DFT results

[r2SCAN] GaNi2Ca (space group C2/m), substitutional sodium impurity at the calcium site (20-fold site), 1/9 substitution: electronic DOS in a window of about ±0.4 eV centered on the Fermi energy = 0.499 states/eV per atom
[HSE06] GeSiC (space group I-4m2), substitutional arsenic impurity at the silicon site, 1/10 substitution: substitutional energy = 1.56 eV
[PET-OMat-S (machine-learned potential)] (100) Pd3Fe surface (space group I4/mmm), d_slab = 7.7 Å: surface energy σ = 1.63 J m-2
[HSE06] bromellite (beryllium oxide), substitutional phosphorus impurity at the oxygen site, P doping level: 2.78%: theoretical widest gap in the density of states around EF = 5.270 eV, theoretical HOMO-LUMO energy gap ΔEHL = 0.000 eV, total magnetization of the cell = 1 μB, maximum local spin moment = 0.346 μB [measured: undoped BeO (P63mc): band gap = 10.6 eV]
[PBEsol] (001) wolframite-type iron vanadate surface, d_slab = 7.1 Å (remark: not the ground state): ⟨dNN⟩ = 1.785 Å, distance between the top and bottom atomic planes of the slab = 6.233 Å, minimum interatomic distance = 1.673 Å
[HSE06] CdPb4Te5 (space group C2/m), substitutional bismuth impurity at the lead site (site 2 of 2), 1/12 substitution (remark: doubtful: the k-mesh, or the interpolation on it, may be too coarse): theoretical widest gap in the density of states around EF = 0.620 eV
[r2SCAN+SOC] BiLuO3 (space group Pnma), substitutional antimony impurity at the bismuth site, Sb doping level: 12.5%: theoretical widest gap in the density of states around EF = 2.877 eV, theoretical HOMO-LUMO energy gap ΔEHL = 2.877 eV
[HSE06] GaIr3Y2Si4 (space group C222), substitutional tin impurity at the silicon site (site 3 of 3), 1/12 substitution: substitutional energy = 0.70 eV
[PBEsol] AlCuRu4Mo2 (space group R-3m): heat of formation = -0.12 eV/atom
[HSE06] GaZrSe (space group P4/nmm), neutral selenium on the gallium site, pure-element reservoirs, 24-atom supercell (remark: doubtful: it includes the strain energy of another functional's geometry): formation energy = -1.45 eV
[SG4] hafnium disilicide (space group C2/c), substitutional beryllium impurity at the silicon site (next to 4 Hf and 4 Si), 1/20 substitution: substitutional energy = 0.63 eV
[r2SCAN] Fe3Si (space group Fm-3m), As substituting for Fe (next to 4 Fe and 4 Si), 1 in 24: substitutional energy = 1.62 eV
[r2SCAN+rVV10] (110) AlGaIn2S6 surface (space group C2/c), d_slab = 8.3 Å: EA = 4.40 eV
[r2SCAN+SOC] (10-10) Sn3Pd2IrLa3 surface (space group P-62m), d_slab = 6.5 Å: electronic DOS in a window of about ±0.2 eV centered on the Fermi energy = 0.502 states/eV per atom
[vdW-DF2] Hf5IrNi2 (space group Fmmm), neutral B interstitial, 32-atom cell, from the pure elements (remark: doubtful: it includes the strain energy of another functional's geometry): formation energy = 0.90 eV
[r2SCAN+D3(BJ)] SnMgAt4 (space group C2/m), two-dimensional (2D) nanosheet, thickness of 2 layers: cleavage energy Ecl = 0.21 J m-2
[HSE06] Al2GaB2As5 (space group R3m): theoretical minimum direct energy gap = 1.023 eV
[SG4] Sc4Al3N7 (space group C2/m), Cd substituting for Al (site 1 of 2), 1 in 9: theoretical widest gap in the density of states around EF = 0.824 eV, theoretical HOMO-LUMO energy gap ΔEHL = 0.000 eV
[r2SCAN] hexagonal cadmium selenide, substitutional chromium impurity at the cadmium site, 1/18 substitution: substitutional energy = 1.00 eV
[PET-MAD-S 1.6 (machine-learned potential)] (100) In3Ru surface (space group Pnma), d_slab = 10.9 Å: surface energy σ = 1.24 J m-2
[rev-vdW-DF2+SOC] AlMnTe4 (space group P2/m), two-dimensional (2D) nanosheet, thickness of 2 layers: work function φ = 5.27 eV
[r2SCAN] ScY2H3I6 (space group Cm) (remark: doubtful: it includes the strain energy of another functional's geometry): heat of formation = -1.40 eV/atom
[PBEsol] MoAl5 (space group R-3c), Ga substituting for Al (next to 9 Al and 3 Mo), 1 in 40: substitutional energy = 0.23 eV
[r2SCAN] Nb2Cu3O8 (space group P-1) (remark: not the ground state): maximum local spin moment = 0.681 μB [measured: ordered moment = 0.69 μB (triclinic, polar helicoidal magnetic phase, powder, for Cu, 1.6 K)]
[vdW-DF] GaLi5S4 (space group P2_1/m): theoretical widest gap in the density of states around EF = 3.006 eV, theoretical HOMO-LUMO energy gap ΔEHL = 3.006 eV
[r2SCAN+rVV10] (10-10) AlIrF6 surface (space group R-3), d_slab = 7.1 Å: surface energy σ = 1.56 J m-2
[PET-OMat-S (machine-learned potential)] CuCo2Nb2 (space group P4/mbm): heat of formation = -0.04 eV/atom
[r2SCAN+rVV10] Sn5Ge3O8 (space group Pmm2), two-dimensional (2D) nanosheet, thickness of 2 layers: cleavage energy Ecl = 0.56 J m-2
[LDA] Ir3Ni (space group Pmmm), neutral Ni-on-Ir antisite (next to 10 Ir and 2 Ni), 32-atom cell, Ir-rich (remark: doubtful: it includes the strain energy of another functional's geometry): formation energy = 0.43 eV
[HSE06] Ca2Ba2As2O (space group I4/mmm), substitutional tellurium impurity at the arsenic site, 1/10 substitution: theoretical widest gap in the density of states around EF = 1.090 eV, theoretical HOMO-LUMO energy gap ΔEHL = 0.000 eV
[HSE06] AlAgAu2 (space group P4/mmm), neutral silver on the gold site, pure-element reservoirs, 32-atom supercell (remark: doubtful: it includes the strain energy of another functional's geometry): formation energy = 0.33 eV
[PBEsol] Al2In2N3P (space group Pm), neutral nitrogen on the phosphorus site, pure-element reservoirs, 32-atom supercell: formation energy = -1.97 eV